Computed values

DFT (PBE) gives magnesium-site silver (site 2 of 3) in Al2 Mg3 O6 in R3m, rhombohedral (1 in 12) a total magnetic moment per cell of 1 μB and a maximum local spin moment of 0.341 μB.
r2SCAN meta-GGA gives the (0001) surface of β-Si3N4 in P63/m (7.3 Å film) (remark: doubtful: it includes the strain energy of another functional's geometry) a surface energy σ of 3.01 J/m^2. Measurements on Si3N4 (phase not stated) find a mean surface energy of 1.8 J/m² (powder, clean, not oxidised).
DFT (PBEsol) predicts that HfZr3O8 in P-4m2 has a theoretical largest energy gap near the Fermi level of 4.113 eV and a theoretical HOMO-LUMO gap of 4.113 eV.
DFT-LDA gives a 2D slab of Hf1 Te2 in P-3m1, trigonal (2 layers) a DOS near EF (about ±0.2 eV) of 0.289 states/eV per atom.
DFT-LDA gives the (110) surface of MoB4 in Immm (7.6 Å film) (remark: doubtful: it includes the strain energy of another functional's geometry) a surface energy σ of 2.38 J/m^2.
MACE-MPA-0 (machine-learned potential) gives a (010)-oriented Hf1 O4 W1 surface in Cmmm, orthorhombic (6.9 Å film) a surface energy σ of 0.93 J/m^2.
SCAN predicts that neutral titanium on the platinum site (site 3 of 7) in Pt7 Si8 Ti1 in Pm, monoclinic (32-atom cell, from the pure elements) (remark: doubtful: it includes the strain energy of another functional's geometry) has an E_form of 0.54 eV.
DFT (PBE) gives a neutral silicon-site vacancy (site 2 of 4) in C3 Ge3 Si4 Sn2 in P3m1, trigonal (36-atom cell) a DOS near EF (about ±0.4 eV) of 0.179 states/eV per atom.
DFT (PBE) gives the (11-20) surface of CdZnSe2 in P3m1 (8.4 Å film) a surface energy σ of 0.21 J/m^2.
SevenNet-0 (machine-learned potential) gives LaScO3 in P3m1 a cell volume per atom of 14.3 Å3/atom. In experiments on LaScO3 (Pnma), the volume is 13.31 Å³/atom (diffraction).
r²SCAN+rVV10+SOC gives a (010)-oriented film of Au1 Pt1 Sn8 (about 12 Å thick (on the ordered crystal's own axes), with Ga for the outermost Sn) (remark: doubtful) a DOS near EF (about ±0.2 eV) of 0.412 states/eV per atom.
DFT (PBE) predicts that a (100)-oriented O3 Sn1 Zn1 surface in C2/m, monoclinic (12.6 Å film) has an ionisation energy of 6.16 eV.